Q: What does GGA-PBE give for Y2ScBiO6 (R3)?
A: The computed band-gap energy is 3.13 eV.

Task: estimate the PBE+D3(BJ) result for NaAuZnO2 (I4mm) (at 7.5 GPa).
Answer: computed band-gap energy 0.00 eV

Task: estimate the GW (G0W0 from PBE) result for MgZnSSe (P3m1) (biaxially strained by +3% in the (0001) plane).
Answer: computed band-gap energy 2.66 eV

Task: estimate the GGA-PBEsol result for Pb3Hf2O7 (I4/mmm) (external pressure of 1.5 GPa).
Answer: computed band-gap energy 2.03 eV

Task: estimate the HSE06@PBE result for ZrGeHf2O8 (P3) (external pressure of 8 GPa).
Answer: computed band-gap energy 6.04 eV

Q: What does r²SCAN give for Ag2CoAl (P4/mmm)?
A: The computed band-gap energy is 0.00 eV.

Task: estimate the HSE06@PBE result for Na2Li2OS (R-3m).
Answer: computed band-gap energy 2.90 eV

Q: What does r²SCAN give for Ta2NbPS10 (Pmm2) (external pressure of 1 GPa)?
A: The computed band-gap energy is 0.00 eV.

Q: What does GGA-PBE give for Cu2ZnGeTe4 (I-42m)?
A: The computed band-gap energy is 0.00 eV.

Task: estimate the PBE0@PBE result for B3 ZnO (biaxially strained by -1.5% in the (110) plane).
Answer: computed band-gap energy 3.17 eV
In the lab, unstrained ZnO (zinc blende, F-43m) shows a band gap of 3.27 eV.

Q: What does GGA-PBE give for W3Cu (Cmmm) (external pressure of 4.5 GPa)?
A: The computed band-gap energy is 0.00 eV.

Q: What does PBEsol+D3(BJ) give for GaS (R3m) (+3.6% axial strain in the [0001] direction)?
A: The computed band-gap energy is 1.60 eV.
Experiment gives GaS (3-layer polytype, R3m) a band gap of 2.53 eV (nanostructure, optical).

Task: estimate the PBE0@PBE result for Mo2S2SeTe (P3m1) (-2% axial strain in the [0001] direction).
Answer: computed band-gap energy 1.38 eV

Task: estimate the PW91 result for MnFeGe4 (I422).
Answer: computed band-gap energy 0.00 eV

Task: estimate the RPBE result for LiAg2 (P-62m).
Answer: computed band-gap energy 0.00 eV

Q: What does HSE06@PBE give for CuAu-ordered GaAlN2 (P-4m2)?
A: The computed band-gap energy is 3.95 eV.